Calculated properties

orthorhombic Pd₄Ni₂Ge₃ in Amm2, orthorhombic by MACE-MPA-0 (machine-learned potential) => formation energy -0.47 eV per atom
K2MoCl6 in Fm-3m, (111) surface, 22.5 Å film by revPBE => magnetic moment 0.22 μB per atom
monoclinic ZrO₂ in P2₁/c, monoclinic by MACE-MPA-0 (machine-learned potential) => volume 12.3 Å³ per atom; vs measured: volume 11.73 Å³/atom (298 K, diffraction)
NiAs-type CrSb in P63/mmc, (10-10) surface, 13.7 Å film by DFT (PBE) (remark: doubtful: it includes the strain energy of another functional's geometry) => surface energy 0.89 J/m²
2H-CuAlO2 in P63/mmc, (11-20) surface, 7.2 Å film by MACE-MPA-0 (machine-learned potential) => surface energy 1.29 J/m²
SnGeSe2 in Pmc21, sheet, 1 layer by rev-vdW-DF2 => mean distance to the nearest neighbour 2.625 Å, height between the outermost atoms 2.702 Å, lattice constant a 4.093 Å, lattice constant b 4.380 Å
orthorhombic Ga₂SiO₅ in Pnma, orthorhombic by DFT (PBE) => lattice constant a 8.030 Å, lattice constant b 5.995 Å, lattice constant c 7.809 Å
alpha-Li₃N(101̄0) slab, thickness t = 9.4 Å by DFT (PBEsol) => surface energy 0.57 J/m²
rhombohedral ZnCdGaAl₃O₈ in R3m, rhombohedral, neutral F interstitial, 28-atom simulation cell by HSE06@PBE (remark: doubtful) => calculated widest gap near the Fermi level 2.554 eV
tetragonal B₂AsN in P4̄m2, tetragonal by r2SCAN meta-GGA => shear modulus (Hill average) 183.1 GPa, Young's modulus (Hill average) 424.0 GPa, energy of mixing from BAs and BN in the F-43m structure 757.6 meV/atom, Poisson's ratio (Hill average) 0.158, longitudinal speed of sound in a polycrystal 9.693 km/s, transverse speed of sound in a polycrystal 6.180 km/s
tetragonal Pt₂CuAl in P4/mmm, tetragonal, Pb dopant on an Al site, sublattice concentration 1/8 by DFT-LDA => density of states within about 0.4 eV of the Fermi level 0.211 states/eV per atom
IrRh4Al5 in P4/m, neutral Rh vacancy, 30-atom cell by r²SCAN+rVV10 (remark: doubtful) => density of states within about 0.4 eV of the Fermi level 0.236 states/eV per atom
CoCuAl in F-43m, (110) surface, 9.7 Å film by DFT (PBEsol) => surface energy 1.43 J/m²
tetragonal CuO in P4₂/mmc, tetragonal, N dopant on an O site, sublattice concentration 1/16 by DFT (PBE) => lattice constant a 2.946 Å, lattice constant c 5.141 Å, mean distance from the doped site to its 4 nearest neighbours 1.914 Å, change in volume per atom -0.384 %
PbSnO2 in P4/nmm, sheet, 2 layers by HSE06@PBE => calculated smallest direct gap 3.082 eV
FeNiB2 in P21/m, (010) surface, 9.0 Å film by DFT (PBEsol) (remark: doubtful) => surface energy 3.31 J/m²